At the r²SCAN level, orthorhombic PtSn4 [Ccce, #68] shows a V/N of 23.9 Å³/atom. Experimentally, it has a volume of 23.39 Å³/atom (diffraction).
According to r²SCAN, hexagonal ScCuBe4 [P-6m2, #187] has a V/N of 11.1 Å³/atom.